Calculated properties

SnSSe (R3m), +1.6% uniaxial strain along [1-100], other dimensions held | PBE0@PBE | calculated band-gap energy: 1.86 eV; vs lab value: SnSSe (alloy, P-3m1): band gap 1.59 eV (nanostructure, diffuse reflectance)
La2MnSiO6 (P4/mmm, #123) | SCAN | calculated band-gap energy: 0.00 eV
BeZn2S2Se (P3m1, #156) | PBEsol | calculated band-gap energy: 1.87 eV
2H-silicon carbide, initial structure: wurtzite | WC | calculated band-gap energy: 2.16 eV; vs lab value: band gap 3.2 eV (2H)
Sn5O6 (P21/c, #14) | rev-vdW-DF2 | calculated band-gap energy: 1.77 eV
In2GaBAs4 (I-4, #82), (100) in-plane biaxial strain of +2% | HSE06@PBE | calculated band-gap energy: 0.83 eV
N-phase sodium niobate | PW91 | calculated band-gap energy: 2.75 eV; vs lab value: NaNbO3 (Pbcm): band gap 3.26 eV
ordered Sn0.25Ge0.75 (P3m1, #156), +4.5% shear deformation between [1-100] and [0001] | PBE | calculated band-gap energy: 0.00 eV
hexagonal potassium antimonide | HSE06@PBE | calculated band-gap energy: 0.98 eV; vs lab value: band gap 1.1 eV (hexagonal, Na3As type, n-type)
ordered Sb2Se1.5Te1.5, isolated sheet, biaxial strain ε_∥ = +4.5% | LAK | calculated band-gap energy: 0.69 eV
InGaAl2Sb4 (P-4m2) | HSE06@PBE | calculated band-gap energy: 0.92 eV
marcasite-type iron diphosphide | GW (G0W0 from PBE) | calculated band-gap energy: 0.55 eV; vs lab value: band gap 0.37 eV
W2MoO9 (P-3m1, #164) | HSE06@PBE | calculated band-gap energy: 1.93 eV
TaVO5 (P21/m, #11) | PBEsol | calculated band-gap energy: 1.57 eV
pyrite-type germanium dioxide, keeping the RuO2 lattice | HSE06 | calculated band-gap energy: 1.95 eV; vs lab value: unstrained GeO2 (amorphous): optical gap 5.63 eV
TaCoAl2 (P4/mmm, #123) | WC | calculated band-gap energy: 0.00 eV
AuTeI (P21/c, #14), (010) in-plane biaxial strain of +1.5% | revPBE+D3(BJ) | calculated band-gap energy: 0.95 eV; vs lab value: unstrained AuTeI (P21/c): optical gap 0.9 eV (approximate value, spectral reflectance)
CdTiH3F3 (Pmmm, #47), uniaxial strain ∥ [010]: -1.2% | revPBE | calculated band-gap energy: 0.00 eV
SnGeHf2O6, isolated sheet | PBEsol | calculated band-gap energy: 3.11 eV
TiMo2WTe8 (Pmm2), +3% biaxial strain in the (010) plane | LDA | calculated band-gap energy: 0.00 eV
InGaSSe (P-6m2, #187), uniaxial strain ∥ [0001]: -3% | GW (G0W0 from PBE) | calculated band-gap energy: 1.08 eV
WV3O8 (Pmmm, #47) | PW91 | calculated band-gap energy: 0.00 eV
ordered AlSe0.5S0.5 (P3m1, #156) | GW (G0W0 from PBE) | calculated band-gap energy: 2.22 eV
InGaZnO4 (R3m) | PBE+D3(BJ) | calculated band-gap energy: 1.10 eV; vs lab value: InGaZnO4 (R-3m): band gap 3.27 eV (powder, optical gap)
LaTiO2Te (P4/mmm, #123) | PBEsol | calculated band-gap energy: 0.00 eV
HfTi3C2N2 (Pmm2, #25) | RPBE | calculated band-gap energy: 0.00 eV
PbSc4Te7 (P-3m1) | r2SCAN | calculated band-gap energy: 0.66 eV
Mo4S3Se4Te (Cm), +0.8% uniaxial strain along [010] | LDA | calculated band-gap energy: 0.53 eV
HfTiSi2C4 (P3m1, #156), (0001) in-plane biaxial strain of +1.5% | B3LYP | calculated band-gap energy: 2.38 eV
FePdNi2 (R3m, #160), -3% uniaxial deformation along [0001], cell otherwise fixed | r2SCAN | calculated band-gap energy: 0.00 eV
ordered Ga0.25Al0.75N (P3m1, #156), -1.5% biaxial strain parallel to (0001), zero out-of-plane strain | HSE06@PBE | calculated band-gap energy: 4.89 eV; vs lab value: Ga0.25Al0.75N (alloy, wurtzite, P63mc): band gap 5.25 eV (film, 300 K, deep-UV photoluminescence)
Rb2FBr (P4/mbm, #127), at 4 gigapascals | HSE06@PBE | calculated band-gap energy: 5.42 eV